DFT results

* CsLiInBi (#160): r²SCAN (remark: doubtful) mean electron effective mass 0.35 m_e
* CsCdCoH6 (#149), at p = 12 GPa: AM05 mean electron effective mass 0.82 m_e
* Mg2HgZnSe3S (#8), at p = 4.5 GPa: r²SCAN mean electron effective mass 0.18 m_e
* Bi2S3 (P31c), +1.6% biaxial strain in the (0001) plane, other dimensions held: HSE06 mean electron effective mass 0.27 m_e; vs observed: Bi2S3 (Pnma): electron mass 0.76 m_e (polycrystal, 3.4e+19 carriers per cm³, 295 K)
* Hf3ZrO8 (#65): HSE06 (remark: doubtful) mean electron effective mass 0.94 m_e
* BiTeF (#186): HSE06+D3(BJ) mean electron effective mass 0.27 m_e
* LiBaAgHfS4 (P-42c): LDA mean electron effective mass 0.61 m_e
* CaInCl3 (R3m): GGA-PBEsol mean electron effective mass 0.62 m_e
* HfZrSi4C6 (Cm): HSE06 mean electron effective mass 0.33 m_e
* In2Al5P7 (#160): GGA-PBEsol mean electron effective mass 0.35 m_e
* Mg2Cd3S4Se (#44), in the Mg2Zn3S4Se lattice: GGA-PBEsol mean electron effective mass 0.19 m_e
* C6H4ClNO (#4): LDA (remark: doubtful) mean electron effective mass 3.26 m_e
* Cu2SrSe2 (#164): WC mean electron effective mass 0.07 m_e
* Ca2HgO3 (#164): mBEEF mean electron effective mass 0.44 m_e
* K2CdSnI6 (R3): r²SCAN mean electron effective mass 0.36 m_e
* PbIn2Te4 (I422): HSE06 mean electron effective mass 0.16 m_e
* BaPb3O4 (#65): r²SCAN (remark: doubtful) mean electron effective mass 0.18 m_e
* AlGa4NP4 (#1), biaxial ε_∥ = -2.4%, (001) plane: GGA-PBEsol mean electron effective mass 0.34 m_e
* hexagonal SrNiO3 (#194), under biaxial strain of +2.4% in the (11-20) plane, other dimensions fixed: r²SCAN (remark: doubtful) mean electron effective mass 1.47 m_e
* C9H5N (#2): rVV10 (remark: doubtful) mean electron effective mass 2.04 m_e
* C3H6N10O3 (#1), at p = 2 GPa: PBEsol+D3(BJ) (remark: doubtful) mean electron effective mass 5.12 m_e
* RbBiCl6 (R-3m): GGA-PBEsol mean electron effective mass 0.46 m_e
* wolframite-type MgWO4, biaxial ε_∥ = -0.5%, (001) plane: LDA mean electron effective mass 2.31 m_e
* Sn2H2Cl4 (#14), at p = 1.5 GPa: rVV10 mean electron effective mass 1.12 m_e